First-principles data

At the HSE06 level, β-cristobalite O₂Si in No. 122 (+4.5% biaxial (100) strain at constant perpendicular cell length) shows a computed minimum direct band gap of 6.992 eV, a strain-induced change in total energy of 21.83 meV/atom and a half-trace of the in-plane stress tensor (compression negative) of 5.402 GPa. As measured, unstrained O2Si (P42/mnm) has an optical gap of 8.75 eV (single crystal, 290 K, optical absorption threshold).

According to r2SCAN, cristobalite-type GeO₂ in No. 92 ((100) in-plane biaxial strain of -0.5%) has a strain-induced change in total energy of 0.123 meV/atom and a half-trace of the in-plane stress tensor (compression negative) of -0.270 GPa.

At the AM05 level, GaLaZn in No. 194 shows a computed energy band gap of 0.00 eV.

At the LDA level, ordered Si₀.₅Sn₀.₅ in No. 51 (under an applied pressure of 2 GPa) shows a volume per atom of 25.2 Å³/atom.

At the r2SCAN+rVV10 level, Pt₆Sc₄TiV in No. 12 shows a magnetic moment per atom of 0.25 μB/atom.

According to PBEsol, GeSn6C in P3m1 (+1.2% biaxial strain in the (0001) plane) has a density of states within about 0.2 eV of the Fermi energy of 0.351 states/eV per atom, a strain-induced change in total energy of 2.476 meV/atom and a half-trace of the in-plane stress tensor (compression negative) of 1.084 GPa.

At the HSE06 level, M-type O₄TaY (+1% [100] uniaxial strain) shows a cell parameter a of 7.036 angstrom, a lattice parameter b of 10.94 angstrom, a unit cell dimension c of 5.062 angstrom, a ρ of 7.535 g/cm3, an average nearest-neighbor distance of 1.958 angstrom and a minimum first-shell distance around O of 1.859 angstrom. In experiments on O4TaY (C2/c), b = 10.931 Å (powder X-ray diffraction, on the paper's own axes). In experiments on unstrained O4TaY (phase not stated), the density is 7.5 g/cm³ (Nb-activated phosphor).

At the rVV10 level, Br₂PdSe₆ in No. 2 shows a formation enthalpy of -0.21 eV per atom.

According to HISS, Ta2MoB4 in Immm has a density of states within about 0.2 eV of the Fermi energy of 0.264 states/eV per atom.

At the PBEsol level, ordered Y₂In₀.₅Al₀.₅ in No. 187 shows a single-crystal elastic constant C33 of 103.9 GPa, a single-crystal elastic constant C44 of 37.56 GPa, a VRH Poisson's ratio of 0.298, a longitudinal wave speed cL in a polycrystal of 4.278 km/s, a transverse sound velocity vt of the polycrystalline aggregate of 2.294 km/s and a ΘD (elastic) of 255.9 K.

At the WC level, In2Sb in P63/mmc shows a density of states within about 0.4 eV of the Fermi energy of 0.400 states/eV per atom.

At the PBEsol level, CNRu₂Ta₂ in No. 6 shows a volume per atom of 12.2 Å³/atom.